DFT results

BiLi<sub>6</sub>KO<sub>6</sub> (R-3m) by r²SCAN → calculated spin-orbit-corrected direct band-gap energy 2.36 eV
Pb2ZrTiO6 (Cm) by r²SCAN → calculated spin-orbit-corrected direct band-gap energy 3.00 eV
SnAg<sub>2</sub>F<sub>6</sub> (P4<sub>2</sub>/mnm) by r²SCAN → calculated spin-orbit-corrected direct band-gap energy 1.72 eV
Bi<sub>2</sub>Te<sub>3</sub> (P-3m1) by r2SCAN+rVV10 → calculated spin-orbit-corrected direct band-gap energy 0.12 eV [experiment: Bi2Te3 (R-3m): smallest direct gap = 0.18 eV]
ZrCuTlS<sub>3</sub> (Cmcm) by r²SCAN → calculated spin-orbit-corrected direct band-gap energy 0.90 eV
FeSbSe (P2<sub>1</sub>/c) by r²SCAN → calculated spin-orbit-corrected direct band-gap energy 0.77 eV
ZnAg<sub>2</sub>I<sub>4</sub> (Pmn2<sub>1</sub>) by r2SCAN+rVV10 → calculated spin-orbit-corrected direct band-gap energy 2.28 eV
GaBiGeO<sub>5</sub> (C2/c) by r²SCAN → calculated spin-orbit-corrected direct band-gap energy 2.69 eV
Li6AsS5I (Cc) by r²SCAN → calculated spin-orbit-corrected direct band-gap energy 1.65 eV
Sn<sub>3</sub>BaTe<sub>4</sub> (Cmmm) by r2SCAN+rVV10 → calculated spin-orbit-corrected direct band-gap energy 0.26 eV
ordered SnSe<sub>0.25</sub>S<sub>0.75</sub> (Pm) by r2SCAN+rVV10 → calculated spin-orbit-corrected direct band-gap energy 1.20 eV [experiment: SnSe0.25S0.75 (alloy, orthorhombic, Pnma): smallest direct gap = 1.2 eV (film, UV-Vis transmission)]
Au<sub>2</sub>SrO<sub>2</sub> (I4<sub>1</sub>/amd) by r²SCAN → calculated spin-orbit-corrected direct band-gap energy 1.36 eV
LaBiCu2O2S2 (P4mm) by r²SCAN → calculated spin-orbit-corrected direct band-gap energy 0.58 eV
pyrochlore Hf<sub>2</sub>Y<sub>2</sub>O<sub>7</sub> by r²SCAN → calculated spin-orbit-corrected direct band-gap energy 3.69 eV
TaO<sub>2</sub>F (Imma) by r²SCAN → calculated spin-orbit-corrected direct band-gap energy 2.92 eV [experiment: TaO2F (perovskite-type with empty A site, Pm-3m): band gap = 4.1 eV (powder, diffuse reflectance)]
Sb2Se3 (Fdd2) by r2SCAN+rVV10 → calculated spin-orbit-corrected direct band-gap energy 0.18 eV [experiment: Sb2Se3 (phase not stated): smallest direct gap = 1.17 eV (polycrystal, stoichiometric)]
PtCs<sub>3</sub>H<sub>5</sub> (P4/mbm) by r²SCAN → calculated spin-orbit-corrected direct band-gap energy 2.99 eV
2H-SnS<sub>2</sub> (P-3m1) by r2SCAN+rVV10 → calculated spin-orbit-corrected direct band-gap energy 2.21 eV [experiment: smallest direct gap = 2.88 eV (optical measurement)]
BiAgTeSe (P6<sub>3</sub>mc) by r2SCAN+rVV10 → calculated spin-orbit-corrected direct band-gap energy 0.31 eV
SnTi<sub>2</sub>O<sub>6</sub> (P-31m) by r²SCAN → calculated spin-orbit-corrected direct band-gap energy 2.86 eV
InBiBa<sub>4</sub>O<sub>8</sub> (Cmmm) by r²SCAN → calculated spin-orbit-corrected direct band-gap energy 2.05 eV
BaTa<sub>2</sub>O<sub>11</sub>As<sub>2</sub> (R-3m) by r²SCAN → calculated spin-orbit-corrected direct band-gap energy 3.24 eV
Mg3Sn2O7 (Cmc21) by r²SCAN → calculated spin-orbit-corrected direct band-gap energy 3.39 eV
InKTe<sub>2</sub> (I4/mcm) by r2SCAN+rVV10 → calculated spin-orbit-corrected direct band-gap energy 1.52 eV